Calculated properties

Compound  Symmetry  System  experiment  Method  Result
Si  Ia-3  at 600 K  -  r2SCAN  100 × τ_4ph⁻¹/τ_total⁻¹ for heat-carrying modes 12
tetragonal IrFeSrAs2  I-4m2  -  -  r2SCAN  main component V_zz of the EFG tensor at Ir 9.11 ×10²¹ V/m²; iridium electric field gradient (EFG) asymmetry parameter 0.11; Ir quadrupolar coupling constant C_Q (absolute value) 180 MHz; highest zero-field quadrupole resonance frequency of the Ir nuclei 90.1 MHz
URuSi  Pnma  -  -  r2SCAN  resistivity × MFP, worst axis 45.2 ×10⁻¹⁶ Ω m²
orthorhombic ZrCoCuS4  Imma  p-type carriers  -  HSE06 with spin–orbit coupling  Seebeck coefficient (1e+18 cm⁻³ doping, 600 K) 639 μV K⁻¹; Seebeck coefficient (1e+19 cm⁻³ doping, 600 K) 443 μV K⁻¹; Seebeck coefficient (1e+20 cm⁻³ doping, 600 K) 253 μV K⁻¹; Seebeck coefficient (1e+21 cm⁻³ doping, 600 K) 94 μV K⁻¹
hexagonal InTi2C  P6_3/mmc  -  -  HSE06 with spin–orbit coupling  thermoelectric power of the undoped crystal at room temperature 8 μV K⁻¹
Rb2OsO3  P63/m  -  -  r2SCAN+rVV10  main component V_zz of the EFG tensor at Os 7.26 ×10²¹ V/m²; osmium electric field gradient (EFG) asymmetry parameter 0.00; Os quadrupolar coupling constant C_Q (absolute value) 151 MHz; highest zero-field quadrupole resonance frequency of the Os nuclei 75.5 MHz
triclinic Cu3Rb2Br8  P-1  -  -  r2SCAN+rVV10  energy offset ΔE to the next same-spin valence band 0.05 eV
triclinic Cs2PSe5  P-1  -  -  r2SCAN with spin–orbit coupling  undoped Seebeck coefficient along the second-best conducting direction at 900 K -105 μV K⁻¹
orthorhombic ZnCu2GeSe2S2  Pmn2_1  -  ZnCu2GeSe2S2 (alloy, I-4): band gap 1.69 eV (film, external quantum efficiency edge)  GW (G0W0@r2SCAN)  computed VBM–CBM gap 1.5 eV
monoclinic tritin octafluoride (Sn3F8)  P2_1/c  S_F center, Wyckoff 4e, fractional coordinates (0.31, 0.04, 0.14), defect formation energy minimized over allowed chemical potentials  -  r2SCAN+rVV10 with HSE06 band edges  energy of formation for net charge +3 with the electron chemical potential at the VBM -1.58 eV; energy of formation for net charge +2 with the electron chemical potential at the VBM -1.19 eV; energy of formation for net charge +1 with the electron chemical potential at the VBM -0.21 eV
tetragonal CdHgMg2S4  I-42m  -  -  r2SCAN  Hg quadrupolar coupling constant C_Q (absolute value) 24.0 MHz; highest zero-field quadrupole resonance frequency of the Hg nuclei 12.0 MHz
monoclinic OsPr2NaO6  P2_1/c  -  -  r2SCAN  Os quadrupolar coupling constant C_Q (absolute value) 82.1 MHz; highest zero-field quadrupole resonance frequency of the Os nuclei 41.7 MHz